Simulation summary

Ba₂OCl₂ (space group Cmmm); DFT (r2SCAN); volume: 28.0 Å³/atom
ScTaMo₂ (space group P2/m), +1% biaxial strain in the (001) plane; PET-OMAD-S (machine-learned potential); volume: 16.9 Å³/atom
ordered Na₀.₅Li₀.₅CuSe (space group Immm); DFT-PBEsol; volume: 25.0 Å³/atom
cassiterite (stannic oxide), +1.5% uniaxial strain along [001]; DFT (LDA); volume: 11.8 Å³/atom; vs experiment: unstrained SnO2 (P42/mnm): volume 11.92 Å³/atom (diffraction)
ordered Sn₀.₂₅Ge₀.₂₅Si₀.₅O₂ (space group C2), -1% biaxial strain in the (010) plane; MACE-MPA-0 (machine-learned potential); volume: 16.5 Å³/atom
SnSiGe2 (space group Pmm2), at 1 GPa; GFN1-xTB (tight binding); volume: 25.2 Å³/atom
β-tin monotelluride, +1.5% biaxial strain in the (0001) plane; DFT-PBE; volume: 33.3 Å³/atom; vs experiment: unstrained SnTe (Fm-3m): volume 31.55 Å³/atom (diffraction)
Pb₃Zr₂O₇ (space group I4/mmm); DFT (r2SCAN); volume: 15.1 Å³/atom